{"formula": "tetragonal Ti2Ta2NbRu5", "sg": "#123", "xc": "r²SCAN", "unit cell dimension a [Å]": 3.067, "unit-cell edge length c [Å]": 16.27, "mass density [g/cm³]": 11.45, "average nearest-neighbor distance [Å]": 2.672, "closest atom–atom distance [Å]": 2.634}
{"formula": "monoclinic Hf5Ti2C7", "sg": "#12", "case": "substitutional silicon impurity at the carbon site (Si_C) (site 2 of 4), 1 in 21", "xc": "r²SCAN", "unit cell dimension a [Å]": 5.629, "lattice constant b [Å]": 3.250, "unit-cell edge length c [Å]": 18.63, "mean dopant-site bond length (CN = 6) [Å]": 2.480, "per-atom volume change ΔV/V_0 [%]": 2.282}
{"formula": "tetragonal Ga8Sn", "sg": "#139", "xc": "LDA", "average volume per atom [Å3/atom]": 18.5}
{"formula": "cubic PtBiS", "sg": "#198", "xc": "PET-MAD-S 1.6 (machine-learned potential)", "formation energy per atom [eV/atom]": -0.38}
{"formula": "orthorhombic BaSrAu2Sn2", "sg": "#44", "xc": "vdW-DF2", "DOS within ~0.4 eV of E_F [states/eV per atom]": 0.772}
{"formula": "Ca5MgZn2", "sg": "Fmmm", "case": "neutral Zn-on-Mg antisite, 32-atom cell, from the pure elements", "xc": "r²SCAN", "defect formation energy [eV]": -0.28}
{"formula": "monoclinic AgH3NBr", "sg": "#11", "xc": "r²SCAN", "formation energy per atom [eV/atom]": -0.45}
{"formula": "monoclinic In3Ga3AsSb5", "sg": "#8", "xc": "HSE", "DOS within ~0.4 eV of E_F [states/eV per atom]": 0.040}
{"formula": "monoclinic Pb3CdSnS5", "sg": "#8", "xc": "ωB97X", "calculated maximum bandgap in the neighbourhood of the Fermi energy [eV]": 4.734, "calculated E_LUMO − E_HOMO [eV]": 4.734}
{"formula": "HfTiNi2Cu2In2", "sg": "P-4m2", "case": "neutral Ti-on-Hf antisite, 32-atom cell, from the pure elements", "xc": "r2SCAN+rVV10", "defect formation energy [eV]": 0.26}
{"formula": "rhombohedral YZrP2", "sg": "#166", "case": "neutral interstitial zirconium (Zr_i), 28-atom cell", "xc": "LDA", "DOS within ~0.4 eV of E_F [states/eV per atom]": 0.399}
{"formula": "monoclinic CaAg3Ga3", "sg": "#11", "xc": "r²SCAN", "closest atom–atom distance [Å]": 2.600}
{"formula": "monoclinic BaBOF3", "sg": "#14", "case": "substitutional chlorine impurity at the fluorine site (Cl_F) (site 1 of 3), 1 in 24", "xc": "r²SCAN", "remark": "doubtful: the cell isn't fully relaxed", "substitution energy [eV]": 3.10}
{"formula": "rhombohedral BaSrMgPd", "sg": "#160", "case": "(11-20) surface plane, 4.6 Å film", "xc": "r²SCAN", "DOS within ~0.2 eV of E_F [states/eV per atom]": 0.495}
{"formula": "NbMnPd14", "sg": "P4/mmm", "xc": "rMS-RPBEl", "DOS within ~0.4 eV of E_F [states/eV per atom]": 1.015, "electron spin polarization in an energy window around E_F [%]": -2.66, "maximum site-projected spin moment [μ_B]": 4.074}
{"formula": "tetragonal GaAl4As3Sb2", "sg": "#119", "xc": "HSE", "unit cell dimension a [Å]": 4.157, "unit-cell edge length c [Å]": 29.39, "mass density [g/cm³]": 4.223, "average nearest-neighbor distance [Å]": 2.520, "closest atom–atom distance [Å]": 2.491}
{"formula": "tetragonal TlCuSe", "sg": "#129", "case": "atomically thin sheet, 1 layer", "xc": "HSE", "calculated band gap E_g [eV]": 1.32, "experiment": "TlCuSe (P4/nmm): band gap = 0.56 eV (polycrystal, doped, Arrhenius fit of Hall carrier density)"}
{"formula": "orthorhombic Co2C", "sg": "#58", "case": "(110) surface plane, 6.1 Å film", "xc": "GGA-PBEsol", "work function Φ [eV]": 4.46}
{"formula": "orthorhombic La2InGe", "sg": "#38", "case": "(110) surface plane, 9.4 Å film", "xc": "HISS", "remark": "doubtful: it includes the strain energy of another functional's geometry", "surface formation energy [J/m2]": 0.85}
{"formula": "ScHfN2", "sg": "P4/mmm", "case": "(110) surface, 4.5 Å film", "xc": "LDA", "remark": "doubtful: it includes the strain energy of another functional's geometry", "surface formation energy [J/m2]": 2.00}
{"formula": "rhombohedral Cs3PS3", "sg": "#160", "case": "neutral antisite phosphorus on the sulfur sublattice (P_S), 28-atom cell", "xc": "GGA-PBEsol", "remark": "doubtful", "calculated maximum bandgap in the neighbourhood of the Fermi energy [eV]": 1.194}
{"formula": "Sc2In3GaN6", "sg": "Pm", "case": "neutral Sc vacancy (site 1 of 2), 24-atom cell, from the pure elements", "xc": "HSE", "remark": "doubtful: it includes the strain energy of another functional's geometry", "defect formation energy [eV]": 10.27}
{"formula": "Sc2W2C3", "sg": "C2/m", "case": "(110) surface, 9.1 Å film", "xc": "HSE", "calculated band gap E_g [eV]": 0.00}
{"formula": "cubic Rh6Al2B", "sg": "#225", "case": "substitutional cadmium impurity at the aluminum site (Cd_Al), 1 in 8", "xc": "optB88-vdW", "DOS within ~0.4 eV of E_F [states/eV per atom]": 0.762}